Simulation summary

Cr10FeCo (I4/mmm) by GGA-PBEsol → calculated band gap 0.00 eV
Hf2VS6 (R-3), at 3 GPa by HSE12s → calculated band gap 0.00 eV
VBAsO (P4/nmm) by vdW-DF-cx → calculated band gap 0.00 eV
Mg-Pd-In compound Mg₄Pd₃In (P4/mmm), +2.4% uniaxial strain along [001], other dimensions held by optB88-vdW → calculated band gap 0.00 eV
Ta₃TiC₂Si₂ (P3m1) by HSEsol → calculated band gap 0.00 eV
MgZnHg2Te4 (I-42m) by HSE06 hybrid DFT → calculated band gap 1.14 eV
CdI2-type YbI₂ (P3̄m1) by TM (remark: 4f levels left out) → calculated band gap 3.81 eV
Ag₃CuTl₄Te₈ (silver copper thallium telluride) (P4̄) by B1WC (remark: doubtful: the run may have ended in a false, metastable or unconverged electronic or spin state) → calculated band gap 0.42 eV
Hg₂MgSTe₂ (I4̄m2), -1% biaxial strain in the (110) plane by B3PW91 → calculated band gap 1.26 eV
LiAgCrO4 (I-4), +1.2% uniaxial strain along [001] by GW (G0W0@HSE06) → calculated band gap 4.60 eV
V₅Te₂ (vanadium telluride) (I4/mmm) by HSE06+D3(BJ) → calculated band gap 0.00 eV
C₈H₆F₃NO (P1̄), at 3 GPa by evGW@r2SCAN → calculated band gap 6.19 eV
BaSrCrSnO₆ (F4̄3m), -1.5% biaxial strain in the (001) plane by HSE06 hybrid DFT (remark: doubtful) → calculated band gap 1.98 eV
Sc4WMn5 (P4/mmm) by optPBE-vdW → calculated band gap 0.00 eV
Co₂GaGe (cobalt gallium germanide) (Fm3̄m), +2.25% uniaxial strain along [111], other dimensions held by DFT-LDA → calculated band gap 0.00 eV
AlCuSSe (C2/m) by HSE06 hybrid DFT → calculated band gap 1.73 eV
V-Mn-Fe-In compound VMnFeIn (F4̄3m), on the lattice of VMnFeAl by DFT-LDA → calculated band gap 0.00 eV
Bi₄Sb₂Te₉ (Cm) by r2SCAN+D3(BJ) → calculated band gap 0.54 eV
Au7Ni2 (P-31m), -1.5% uniaxial strain along [1-100], other dimensions held by HSEsol+SOC → calculated band gap 0.00 eV
MgTa2O6 (P42/mnm), -1.5% biaxial strain in the (001) plane by DFT-LDA → calculated band gap 2.91 eV [measured: MgTa2O6 (P42/mnm): optical gap 4.28 eV (at an unstated temperature, from the absorption edge in transmission, on a single crystal)]
La₃Rh₄Ge₄ (lanthanum rhodium germanide) (Immm) by SCAN+rVV10 → calculated band gap 0.00 eV
SnSeO (P3₁) by TASK → calculated band gap 2.19 eV
CsAsS₃ (Immm) by mBEEF → calculated band gap 1.95 eV
Ba₄AsCl₅ (Immm) by HSE06 hybrid DFT → calculated band gap 2.27 eV
Sb₂Te₃ (P3̄m1), +3% uniaxial strain along [1-100] by GW (G0W0@r2SCAN) → calculated band gap 0.49 eV [measured: unstrained Sb2Te3 (phase not stated): band gap 0.3 eV (thermal gap, slowly crystallized samples; zero gap also reported)]
δ-K₃AlF₆ by GW (G0W0@r2SCAN) → calculated band gap 10.57 eV
PbN₃Br (P2₁/m), on the lattice of PbN3Cl by evGW0@PBEsol → calculated band gap 4.07 eV
PbSnMgSe₃ (lead tin magnesium selenide) (I4mm) by HSEsol → calculated band gap 0.68 eV
thiospinel NiCo₂S₄ by GGA-PBEsol → calculated band gap 0.00 eV [measured: band gap 0 eV (spinel, metallic, no gap)]
PbF4 (C2/c) by DFT-LDA → calculated band gap 1.05 eV
SnGeSe2 (P21/c) by r2SCAN+rVV10 → calculated band gap 1.02 eV
Gd2WO6 (I-42m) by HSE06 hybrid DFT → calculated band gap 5.22 eV